{"formula": "KO3Cl", "sg": "R3m", "case": "in the unit cell of KO3Br", "xc": "GGA-PBE", "remark": "doubtful; without LO-TO splitting", "top zone-centre optical mode [cm^-1]": 874, "measured": "unstrained KO3Cl (P21/m): highest zone-centre phonon = 982 cm⁻¹ (Raman)"}
{"formula": "KBiS2", "sg": "R-3m", "xc": "revPBE", "remark": "without LO-TO splitting", "top zone-centre optical mode [cm^-1]": 240}
{"formula": "GeSi3", "sg": "P-4m2", "case": "+3% biaxial strain in the (100) plane", "xc": "LDA", "remark": "without LO-TO splitting", "top zone-centre optical mode [cm^-1]": 481, "measured": "Si0.75Ge0.25 (diamond-type random alloy, Fd-3m): highest zone-centre phonon = 502 cm⁻¹ (film, 300 K, Raman scattering)"}
{"formula": "In3P2Sb", "sg": "P3m1", "xc": "MACE-MPA-0 (machine-learned potential)", "remark": "without LO-TO splitting", "top zone-centre optical mode [cm^-1]": 312, "measured": "In3P2Sb (alloy, F-43m): highest zone-centre phonon = 295 cm⁻¹ (film, room-temperature Raman scattering)"}